Computed values

Calculations on a rhodium-for-zirconium substitution (RhZr) in cubic BaZrO3 (substituted fraction x = 1/7) with r2SCAN yield a calculated widest band gap in the vicinity of the Fermi level of 2.202 eV and a calculated gap between the highest occupied and lowest unoccupied levels of 0.226 eV. When undoped BaZrO3 (perovskite, Pm-3m) is measured, the band gap is 5.0 eV (powder, optical spectroscopy).
With r2SCAN, we obtain for tetragonal Nb6PtGa intermetallic (space group I4/mmm) a unit-cell parameter a of 4.789 Å, a unit-cell parameter c of 12.04 Å, a mass density of 9.888 g/cc, a mean distance to the closest neighbouring atom of 2.804 Å and a minimum nearest-neighbour distance of 2.798 Å.
Calculations on monoclinic ordered CuIn0.5Al0.5SSe (space group C2) with HSE06 yield a calculated bandgap of 1.83 eV.
Calculations on a ruthenium-for-silicon substitution (RuSi) (4-fold site) in benitoite-type BaSi4O9 (substituted fraction x = 1/8) with OFR2 (remark: doubtful: it includes the strain energy of another functional's geometry) yield a ΔE_sub of 6.85 eV.
With HSE06, we obtain for a (001) slab of tetragonal Ag8In intermetallic (space group I4/mmm) (film thickness 8.3 Å) an E_vac − E_F of 4.18 eV.
With PBEsol, we obtain for a neutral indium vacancy defect (VIn) (site 5 of 5) in tetragonal In12GaSn3 intermetallic (space group P4/mmm) (32-atom cell, chemical potentials of the pure elements) a formation energy of 0.39 eV.
Calculations on a potassium-for-strontium substitution (KSr) in åkermanite-type Sr2CuSi2O7 (substituted fraction x = 1/8) with r²SCAN+D3(BJ) yield a M_tot per cell of 5 Bohr magnetons and a maximum atom-resolved spin moment of 0.813 Bohr magnetons.
Calculations on neutral interstitial oxygen (O_i) in tetragonal Ta4CuGa intermetallic (space group P4/mcc) (24-atom cell, chemical potentials of the pure elements) with MACE-MPA-0 (machine-learned potential) yield a formation energy of -2.63 eV.
With r2SCAN, we obtain for orthorhombic ZrAu3 intermetallic (space group Pmmn) a V/N of 18.3 Å3/atom.
With HSE06, we obtain for a (10-10) slab of hexagonal MnSn intermetallic (space group P6/mmm) (film thickness 7.7 Å) an E_vac − E_F of 4.23 eV.
With HSE06, we obtain for monoclinic LuHOS (space group P21/m) an E_form of -2.16 eV per atom.
Calculations on rhombohedral La2IrAg intermetallic (space group R-3m) with PBEsol yield a V/N of 27.7 Å3/atom.
With rev-vdW-DF2, we obtain for a slab cut parallel to the (101) plane of Y5RuAg4 intermetallic (ca. 10 Å thick, in the ordered crystal's own setting, outermost Ag sites occupied by Au) a density of states within about 0.2 eV of the Fermi energy of 0.901 states/eV per atom.
With HSE06, we obtain for the (110) surface of Pt3Ag5 (space group P4/mmm) (5.9 Å film) a density of states within about 0.2 eV of the Fermi energy of 0.472 states/eV per atom.
With PBEsol, we obtain for a tin-for-aluminum substitution (SnAl) in rhombohedral Nb2Cr3Al intermetallic (space group R-3m) (substituted fraction x = 1/4) a density of states within about 0.4 eV of the Fermi energy of 0.663 states/eV per atom.
Calculations on orthorhombic Au4InBi intermetallic (space group Cmcm) with r2SCAN yield a unit-cell parameter a of 3.931 Å, a unit-cell parameter b of 18.71 Å and a unit-cell parameter c of 6.899 Å.
Calculations on a (10-10) slab of hexagonal Pd6Sb2P (space group P-62m) (film thickness 6.0 Å) with r2SCAN yield a surface energy γ of 0.82 J/m^2.
Calculations on B19 TiAu (space group Pmma) with r2SCAN yield a longitudinal wave speed c_L in a polycrystal of 4.204 km s⁻¹, a transverse sound velocity v_t of the polycrystalline aggregate of 2.054 km s⁻¹ and an elastic-constant Debye temperature T_D of 267.9 K.
Calculations on monoclinic ordered Zn0.5Hg0.5Se (space group Cm) with PBEsol yield a V/N of 25.5 Å3/atom.
Calculations on a lanthanum-for-cadmium substitution (LaCd) in trigonal ordered Cd0.125Zn0.875O (space group P3m1) (substituted fraction x = 1/4) with LDA (remark: doubtful) yield a calculated widest band gap in the vicinity of the Fermi level of 0.228 eV.
With MS1, we obtain for a neutral yttrium vacancy defect (VY) (site 2 of 3) in rhombohedral yttrium scandium arsenide (Y5Sc3As8) (space group R-3m) (32-atom cell, chemical potentials of the pure elements) (remark: doubtful: it includes the strain energy of another functional's geometry) a formation energy of 6.53 eV.
Calculations on a tellurium-for-arsenic substitution (TeAs) in orthorhombic ordered AlP0.25As0.5Sb0.25 (space group Amm2) (substituted fraction x = 1/12) with PBEsol yield a calculated widest band gap in the vicinity of the Fermi level of 0.680 eV and a calculated gap between the highest occupied and lowest unoccupied levels of 0.000 eV.
Calculations on a (11-20) slab of trigonal Na2CdSTe (space group P3m1) (film thickness 11.4 Å) with MS-PBEl (remark: doubtful: it includes the strain energy of another functional's geometry) yield a surface energy γ of 0.30 J/m^2.
With HSE06+D3, we obtain for monoclinic PtSeS (space group P2/m) a ΔE_mix vs. R-3m PtS2 and R-3m PtSe2 of 5.158 meV/atom.